With DFT (LDA), we obtain for InAlNSb [R3m, rhombohedral] (under an applied pressure of 4 GPa) a cell volume per atom of 20 Å³ per atom.
Calculations on Pb2HfZrO6 [P4/mmm] with SevenNet-0 (machine-learned potential) yield a cell volume per atom of 15 Å³ per atom.
Calculations on MgSnO2 (magnesium tin oxide) [P4/nmm, tetragonal] with DFT (LDA) yield a cell volume per atom of 16 Å³ per atom.
Calculations on CdZnTe2 (cadmium zinc telluride) [I-42d, tetragonal] with bond-order (force field) yield a cell volume per atom of 31 Å³ per atom.
With MACE-MPA-0 (machine-learned potential), we obtain for intermetallic Nb6PtAu [Pm-3, cubic] (ε_biax = -0.8% in the (001) plane) a cell volume per atom of 18 Å³ per atom.
With PET-MAD-S 1.6 (machine-learned potential), we obtain for SnSi2O6 [C2, monoclinic] a cell volume per atom of 14 Å³ per atom.
Calculations on CrCo2Al [Fm-3m] (+1.6% biaxial strain in the (001) plane) with DFT-PBEsol yield a cell volume per atom of 11 Å³ per atom.
With MACE-MPA-0 (machine-learned potential), we obtain for MnFeNi2 [Pmmm] (-0.75% biaxial strain in the (010) plane) a cell volume per atom of 11 Å³ per atom.
Calculations on LaVO3 [Pnma] (+1% biaxial strain in the (001) plane) with DFT-PBE yield a cell volume per atom of 12 Å³ per atom. In the lab, unstrained LaVO3 (Pnma) shows a volume of 12.08 Å³/atom (diffraction).
Calculations on RuCoNiSi6 [P3m1] (-0.75% biaxial strain in the (0001) plane) with PET-OMat-S (machine-learned potential) yield a cell volume per atom of 14 Å³ per atom.
With optB88-vdW, we obtain for Ba3Ti2SnO9 (barium titanium tin oxide) [P4/mmm, tetragonal] a cell volume per atom of 14 Å³ per atom.
Calculations on HTlO2 [Pa-3] with WC yield a cell volume per atom of 11 Å³ per atom.
Calculations on Ba2PbSnO6 [P4/mmm] with DFT-r2SCAN yield a cell volume per atom of 15 Å³ per atom.
Calculations on InGaAsSb [R3m] with DFT-PBEsol yield a cell volume per atom of 29 Å³ per atom.
With DFT-PBE, we obtain for Cd4Bi6ICl [C2] a cell volume per atom of 37 Å³ per atom.
Calculations on PbZnSSe [P3m1] (+0.75% uniaxial strain along [1-100]) with PBE+D3(BJ) yield a cell volume per atom of 25 Å³ per atom.
Calculations on RuNi2Ge6 [P-3m1] with DFT (LDA) yield a cell volume per atom of 16 Å³ per atom.
With DFT-PBE, we obtain for ErNbO4 [Cmmm] a cell volume per atom of 13 Å³ per atom.
Calculations on Ti3Al [Fm-3m] with MACE-MPA-0 (machine-learned potential) yield a cell volume per atom of 16 Å³ per atom. In experiments on Ti3Al (P63/mmc), the volume is 16.72 Å³/atom (300 K, diffraction).
Calculations on intermetallic Al2Cu [P-3m1, trigonal] (ε_biax = -1% in the (0001) plane) with DFT-PBEsol yield a cell volume per atom of 14 Å³ per atom. As measured, unstrained Al2Cu (I4/mcm) has a volume of 14.96 Å³/atom (diffraction).
With DFT-PBEsol, we obtain for TiWAl6 [P4/mmm] a cell volume per atom of 15 Å³ per atom.
Calculations on B8 FeO [P63/mmc] with PET-OMat-S (machine-learned potential) (remark: doubtful: it relaxed to a cell whose proportions differ from the given one's by over 8%) yield a cell volume per atom of 11 Å³ per atom. In experiments on FeO (R-3m), the volume is 10.04 Å³/atom (12 K, diffraction).
With DFT-PBE, we obtain for Ga5As3Sb2 [Cm, monoclinic] (ε_biax = -1.5% in the (001) plane) a cell volume per atom of 26 Å³ per atom.
Calculations on sphalerite (ZnS) (ε_biax = -2.4% in the (001) plane) with Stillinger-Weber (force field) yield a cell volume per atom of 19 Å³ per atom. Measurements on unstrained ZnS (F-43m) find a volume of 20.51 Å³/atom (diffraction).
Calculations on SnMoTe4 (tin molybdenum telluride) [P2_1/m, monoclinic] (under an applied pressure of 3 GPa) with PBE+D3(BJ) yield a cell volume per atom of 25 Å³ per atom.
With MACE-MPA-0+D3(BJ) (machine-learned potential), we obtain for RbI (rubidium iodide) [P6_3/mmc, hexagonal] (at 1 GPa, starting from the wurtzite structure) a cell volume per atom of 55 Å³ per atom. As measured, RbI (Fm-3m) at ambient pressure has a volume of 49.47 Å³/atom (diffraction).
Calculations on intermetallic SrAg2Hg [Cmcm, orthorhombic] (+2.4% uniaxial strain parallel to [001]) with CHGNet 0.3.0 (machine-learned potential) yield a cell volume per atom of 25 Å³ per atom.
Calculations on HfZrO4 (hafnium zirconium oxide) [C2/m, monoclinic] (ε_biax = +0.5% in the (010) plane) with MACE-MPA-0 (machine-learned potential) yield a cell volume per atom of 11 Å³ per atom.
Calculations on Al2NP [P3m1, trigonal] (ε_biax = -0.75% in the (10-10) plane) with DFT-PBE yield a cell volume per atom of 15 Å³ per atom.
With DFT-PBE, we obtain for La4Co2InGe4 (lanthanum cobalt indium germanide) [C2/m, monoclinic] a cell volume per atom of 23 Å³ per atom.
With MEAM (force field), we obtain for intermetallic MnFe2Co [Cmmm, orthorhombic] (ε_biax = +1.5% in the (100) plane) a cell volume per atom of 12 Å³ per atom.
With DFT-PBEsol, we obtain for HfZr3S8 (hafnium zirconium sulfide) [Pmmm, orthorhombic] a cell volume per atom of 20 Å³ per atom.